DFT results

1. wurtzite ZnO (space group P63mc), +1% uniaxial strain along [1-100]: Tersoff (force field) strain energy 0.461 meV per atom, applied uniaxial stress (σ > 0 for tension) 1.202 GPa
2. BaCo<sub>4</sub>As<sub>6</sub> (barium cobalt arsenide) (space group No. 15): DFT-PBE enthalpy of formation -0.24 eV/atom
3. Hf<sub>5</sub>NbC<sub>6</sub> (hafnium niobium carbide) (space group No. 12), -1.2% (001) biaxial strain: DFT-PBE atomic volume 12.1 Å³/atom
4. WMoSe3Te (space group P3m1), at 3 GPa: HSE06@PBE theoretical minimum direct energy gap 1.813 eV
5. In<sub>2</sub>AlPSb<sub>2</sub> (space group No. 156): MACE-MPA-0 (machine-learned potential) Hill-averaged shear modulus G<sub>H</sub> 19.85 GPa, polycrystalline Young's modulus (Hill) 52.40 GPa, C11 80.46 GPa, C12 35.38 GPa, C13 30.23 GPa, C33 84.25 GPa
6. ordered Al<sub>0.75</sub>In<sub>0.25</sub>N (space group No. 221), uniaxially strained by -1% along [110]: PET-OMat-S (machine-learned potential) atomic volume 9.7 Å³/atom
7. Ga<sub>3</sub>P<sub>2</sub>As (space group No. 156), +0.8% (0001) biaxial strain: DFT-PBEsol hole conductivity effective mass (directional harmonic mean) 0.163 m0, strain energy 1.408 meV per atom, average in-plane stress (σ<sub>xx</sub> + σ<sub>yy</sub>)/2 (tensile > 0) 1.449 GPa
8. ordered Cd<sub>0.5</sub>Hg<sub>0.5</sub>S (space group No. 160), uniaxially strained by -0.5% along [11-20]: DFT-PBE lowest Γ-point phonon frequency excluding acoustic modes (imaginary reported as negative) 31.43 cm^-1
9. cristobalite-type BAsO<sub>4</sub>, +0.75% (110) biaxial strain: DFT-PBEsol theoretical E<sub>g</sub> 4.36 eV
10. InGaAlN3 (space group Cm): HSE06@PBE theoretical E<sub>g</sub> 2.42 eV
11. HfSnGeSi<sub>3</sub>N<sub>8</sub> (space group No. 6), pressurized to 4.5 GPa: DFT-PBE conduction-band effective mass 0.42 m0
12. Ga2Al3P3As2 (space group Cm), -3% biaxial strain in the (100) plane: GFN1-xTB (tight binding) strain energy 16.86 meV per atom, average in-plane stress (σ<sub>xx</sub> + σ<sub>yy</sub>)/2 (tensile > 0) -4.213 GPa
13. HfWCN (space group No. 160): DFT (LDA) electronic DOS in a window of about ±0.2 eV centered on the Fermi energy 0.316 states/eV per atom, average Fermi velocity 6.397 10⁵ m/s
14. ordered CuAl<sub>0.5</sub>Ga<sub>0.5</sub>O<sub>2</sub> (space group No. 164): DFT (LDA) conduction-band effective mass 0.55 m0
15. Nb<sub>4</sub>VN<sub>5</sub> (niobium vanadium nitride) (space group No. 187), +2% (0001) biaxial strain: DFT-PBE electronic DOS in a window of about ±0.2 eV centered on the Fermi energy 0.158 states/eV per atom
16. LiCuTi4S8 (space group F-43m), +2% uniaxial strain along [111]: DFT-PBEsol (remark: doubtful) electronic DOS in a window of about ±0.4 eV centered on the Fermi energy 0.493 states/eV per atom
17. intermetallic ThGa<sub>2</sub> (space group No. 141), +1.6% (001) biaxial strain: MACE-MPA-0 (machine-learned potential) (remark: without LO-TO splitting) highest optical phonon frequency at Γ 253 cm^-1
18. ordered AlAs<sub>0.8</sub>Sb<sub>0.2</sub> (space group No. 119), -1% (001) biaxial strain: DFT-PBEsol lattice constant a 4.050 Å, c 29.12 Å, crystallographic density D<sub>x</sub> 3.869 g/cm³, mean NN distance 2.481 Å, distance from aluminum to the closest atom in its first coordination shell 2.466 Å, d<sub>max</sub> from Al to its first coordination shell 2.609 Å
19. intermetallic TiMoCu<sub>2</sub> (space group No. 99): EAM (force field) (remark: doubtful: it relaxed to a cell whose proportions differ from the given one's by over 8%) atomic volume 14.6 Å³/atom
20. intermetallic TiMo (space group No. 12): WC atomic volume 15.9 Å³/atom
21. ordered Mg<sub>0.5</sub>Zn<sub>0.5</sub>Se (space group No. 186), +2.4% (0001) biaxial strain: DFT (LDA) lattice constant a 4.139 Å, c 13.04 Å, crystallographic density D<sub>x</sub> 4.250 g/cm³, mean NN distance 2.467 Å, distance from selenium to the closest atom in its first coordination shell 2.423 Å, d<sub>max</sub> from Se to its first coordination shell 2.560 Å
22. CoRuSi<sub>2</sub> (cobalt ruthenium silicide) (space group No. 99), pressurized to 3 GPa: DFT-PBE atomic volume 12.2 Å³/atom
23. MnFe2CoB2 (space group Cmm2): DFT (r2SCAN) magnetic moment per atom 1.45 μ_B/atom
24. ZrTa<sub>3</sub>Si<sub>4</sub> (zirconium tantalum silicide) (space group No. 25): MS2 electronic DOS in a window of about ±0.2 eV centered on the Fermi energy 0.445 states/eV per atom
25. 2H-CuAlO2 (space group P63/mmc), -4.5% uniaxial strain along [0001]: DFT-PBEsol (remark: without LO-TO splitting) highest optical phonon frequency at Γ 886 cm^-1; vs expt.: unstrained CuAlO2 (delafossite, R-3m): highest zone-centre phonon = 767 cm⁻¹ (powder, Raman spectroscopy)
26. orthorhombic Co2RuPtSi8 (space group Pmm2): DFT (r2SCAN) enthalpy of formation -0.39 eV/atom
27. ordered InP<sub>0.625</sub>As<sub>0.375</sub> (space group No. 6): DFT (LDA) enthalpy of formation -0.20 eV/atom
28. ZnSiSb2 (space group R3m): LAK electronic DOS in a window of about ±0.2 eV centered on the Fermi energy 0.156 states/eV per atom, average Fermi velocity 4.631 10⁵ m/s
29. NdGeSi (space group No. 74), -1.5% (001) biaxial strain: DFT (LDA) magnetic moment per atom 1.16 μ_B/atom
30. intermetallic Na<sub>2</sub>Mg<sub>5</sub>Sn<sub>3</sub> (space group No. 139): PET-OMAD-S (machine-learned potential) bulk modulus K 27 GPa
31. MnRuO<sub>3</sub> (manganese ruthenium oxide) (space group No. 161), -2% (0001) biaxial strain: RPBE electronic DOS in a window of about ±0.2 eV centered on the Fermi energy 0.391 states/eV per atom, spin polarization near the Fermi level 95.69 %, highest spin magnetic moment among all atomic sites 3.418 μ_B
32. Mg3ZnO4 (space group P2/m): SevenNet-0 (machine-learned potential) atomic volume 9.8 Å³/atom